Compound, Space group, System, experimental value, Theory, Remark, Cell volume per atom [Å3/atom]
Mg2Hg2ZnTe5, I-4m2, +2% biaxial strain in the (001) plane, -, OFR2, -, 32.9
C6H12AgN2O8, P-1, -2.4% (001) biaxial strain, -, r2SCAN+D3(BJ), -, 8.9
Ba2IrO4, I4/mmm, -1% biaxial strain in the (001) plane, -, MS-B86bl, -, 15.4
YScCTe, P6_3mc, -, -, r²SCAN, -, 20.4
CaF2, P6_3/mmc, external pressure of 4 GPa, CaF2 (Fm-3m) at ambient pressure: volume 13.59 Å³/atom (diffraction), r²SCAN, -, 11.4
LaCu3Al2, P6/mmm, -, -, PET-MAD-S 1.6 (machine-learned potential), -, 16.6
C16H10ZnN4O2, P-1, external pressure of 2 GPa, -, rVV10, -, 9.0
A15 Mo3Pt, Pm-3n, external pressure of 20 GPa, Mo3Pt (Pm-3n) at ambient pressure: volume 15.50 Å³/atom (diffraction), PET-MAD-S 1.6 (machine-learned potential), -, 14.3
MgHg5Se6, R32, -, -, MACE-MPA-0 (machine-learned potential), -, 30.3
Y2Co4SiGe, Amm2, no spin, -, r²SCAN, -, 15.5
HfTa2TiO8, P2/m, external pressure of 7.5 GPa, -, GGA-PBEsol, doubtful, 11.3
Zn3SSe2, P3m1, -, -, PET-OMAD-S (machine-learned potential), -, 21.3
Na2HgMnCl6, R3, NSP calculation, -, GGA-PBEsol, -, 22.4
tetragonal Cr2B, -, -2% (001) biaxial strain, unstrained Cr2B (I4/mcm): volume 9.67 Å³/atom (diffraction), MACE-MPA-0 (machine-learned potential), -, 9.2
C18H10Cl2O2S2, P-1, external pressure of 1.5 GPa, "C18H10Cl2O2S2 (P-1) at ambient pressure: volume 11.20 Å³/atom (130 K, diffraction)", PET-OMAD-S+D3(BJ) (machine-learned potential), -, 9.7
MgLaPt, C2/m, external pressure of 2 GPa, -, r²SCAN, -, 24.3
HfSnS2Te2, P-3m1, -, -, r2SCAN+D3(BJ), -, 26.3
wurtzite CdSe, -, +2.4% uniaxial deformation along [1-100], unstrained CdSe (P63mc): volume 28.05 Å³/atom (diffraction), Stillinger-Weber (force field), -, 28.0
TiCu2Al, P6_3/mmc, +1.5% (0001) biaxial strain, unstrained TiCu2Al (Fm-3m): volume 13.66 Å³/atom (diffraction), EAM (force field), -, 15.8
Sr2Sb2O7, Cmcm, -, -, MACE-MPA-0+D3(BJ) (machine-learned potential), -, 14.4
Mg2VSb3, Cmcm, -, -, SevenNet-l3i5 (machine-learned potential), -, 28.0
Cs2SeS2, Cmc2_1, -2% uniaxial deformation along [001], -, SOGGA11, doubtful: it relaxed to a cell whose proportions differ from the given one's by over 8%, 52.0
ferroelectric LiNbO3, R3c, -, "volume 10.62 Å³/atom (293 K, diffraction)", GGA-PBEsol, -, 10.5
quaternary Heusler CrFeCoGe, F-43m, -1.6% (001) biaxial strain, -, LDA, -, 10.8